When In4GaAs2Sb3 [Cm, No. 8] is calculated with PBEsol, the atomic volume is 30.9 Å³ per atom.
When CoMn [R-3m, No. 166] is calculated with PET-OMat-S (machine-learned potential), the atomic volume is 10.4 Å³ per atom.
We ran PBEsol on Au3Zn [Pm-3m] and found that its atomic volume is 16.3 Å³ per atom. Measurements on Au3Zn (Cmce) find a volume of 16.26 Å³/atom (diffraction).
We ran r²SCAN+rVV10 on ordered AlP0.4As0.6 [R3m, No. 160] and found that its atomic volume is 21.8 Å³ per atom.
We ran PBE on half-Heusler TiCoAs and found that its atomic volume is 14.7 Å³ per atom.
We ran PBE on PtPd3Ni2Si3 [Amm2, No. 38] and found that its atomic volume is 13.5 Å³ per atom.
We ran PBEsol on ordered LaMg1.5Cd2.5 [Amm2, No. 38] and found that its atomic volume is 25.1 Å³ per atom.
We ran MACE-MPA-0 (machine-learned potential) on CoNiGeSi [Pmn2_1, No. 31] and found that its atomic volume is 12.6 Å³ per atom.
When cadmium oxide [P4_2/mnm, No. 136] is calculated with PBEsol, the atomic volume is 17.0 Å³ per atom. Measurements on CdO (Fm-3m) find a volume of 12.95 Å³/atom (diffraction).
When Ta2NbC3 [Immm, No. 71] is calculated with r2SCAN, the atomic volume is 11.2 Å³ per atom.
When TiVZn6 [P4/mmm, No. 123] is calculated with PBE+D3(BJ), the atomic volume is 13.8 Å³ per atom.
When GdYSb2 [R-3m, No. 166] is calculated with PET-OMat-S (machine-learned potential), the atomic volume is 30.4 Å³ per atom.